Calculated properties

hexagonal La2O2S (No. 164), -2% uniaxial strain along [1-100] by CHGNet 0.3.0 (machine-learned potential) -> atomic volume 20 A^3/atom; vs experiment: unstrained La2O2S (P-3m1): volume 19.70 Å³/atom (diffraction)
rhombohedral MnS (No. 166) by PBEsol -> atomic volume 16 A^3/atom; vs experiment: MnS (F-43m): volume 21.95 Å³/atom (diffraction)
orthorhombic Bi2FeO6 (No. 58) by PBEsol -> atomic volume 14 A^3/atom
tetragonal Ag4ScCa2Ge3 (No. 115) by HSE06 -> atomic volume 21 A^3/atom
orthorhombic Mo3W2Ta3 (No. 44), -0.5% biaxial strain in the (010) plane by r²SCAN -> atomic volume 16 A^3/atom
trigonal NiFe2Mn3 (No. 156) by PET-OMat-S (machine-learned potential) -> atomic volume 11 A^3/atom
cristobalite-type GeO2 (No. 92) by HSE06 -> atomic volume 16 A^3/atom; vs experiment: GeO2 (P42/mnm): volume 9.22 Å³/atom (diffraction)
SnSi2O6 (C222), C222 order with 33% unlike pairs by PBEsol -> atomic volume 16 A^3/atom